Computed values

Crystal; Symmetry; System; Functional; Remark; Result; measured
Re3Pd5; Pmm2, No. 25; -; PBEsol; -; electronic DOS in a window of about ±0.2 eV centered on the Fermi energy 0.811 states/eV per atom; -
SiGe; Cm, No. 8; -; PET-MAD-S 1.6 (machine-learned potential); -; B0 78 GPa; -
PtTe2; -; freestanding sheet; LDA; -; average in-plane Young's modulus of the sheet 64.19 N/m; -
InBO3; Pmmn, No. 59; -; MACE-MPA-0 (machine-learned potential); -; ΔEf -2.1 eV/atom; -
B82 Ni2In; -; -; r2SCAN; -; average volume per atom 14 Å³/atom; volume = 12.97 Å³/atom (diffraction)
CaPd2As2; I4/mmm, No. 139; -; PBE; -; average volume per atom 19 Å³/atom; -
PbHf3C2Ge2; Cmm2, No. 35; -; PET-MAD-S 1.6 (machine-learned potential); -; average volume per atom 21 Å³/atom; -
Fe3GeS4O; P-6m2, No. 187; -; PET-OMat-S (machine-learned potential); -; "Hill-averaged shear modulus GH 14.70 GPa; Young's modulus (Voigt–Reuss–Hill average) 41.36 GPa; elastic stiffness constant C11 88.03 GPa; elastic stiffness constant C12 67.22 GPa; elastic stiffness constant C13 43.39 GPa; elastic stiffness constant C33 198.4 GPa"; -
Hf3SiO8; Immm, No. 71; -1.5% biaxial strain in the (100) plane; r2SCAN; -; "cell parameter a 6.232 angstrom; unit-cell parameter b 6.465 angstrom; c lattice constant 6.527 angstrom; ρ 8.733 g/cm^3; avg. NN distance rNN 1.894 angstrom; shortest bond length from Si to its first coordination sphere 1.800 angstrom"; -
Cu3HgC; Pm-3m, No. 221; +1.2% biaxial strain in the (001) plane; MACE-MPA-0 (machine-learned potential); without LO-TO splitting; highest Γ-point phonon frequency 458 1/cm; -
Ti3Mo3Al2C4; P3m1, No. 156; +1% biaxial strain in the (10-10) plane; PBE; -; average volume per atom 13 Å³/atom; -
Ru2CoNiSi8; Cm, No. 8; -; LDA; doubtful: it includes the strain energy of another functional's geometry; ΔEf -0.5 eV/atom; -
HfPtSe4; C2/m; -2.4% biaxial strain in the (100) plane, other dimensions held; r²SCAN+D3(BJ); -; "avg. NN distance rNN 2.553 angstrom; shortest bond length from Pt to its first coordination sphere 2.529 angstrom; longest Pt bond length in the first coordination shell 2.550 angstrom"; -
Sn2Si4CGe5; P3m1, No. 156; -; r2SCAN; -; average volume per atom 22 Å³/atom; -
GaIn6P7; R3m, No. 160; -; r2SCAN; -; ΔEf -0.4 eV/atom; -
Ti2VCN2; P-3m1, No. 164; -; PBE; doubtful; electronic DOS in a window of about ±0.2 eV centered on the Fermi energy 0.474 states/eV per atom; -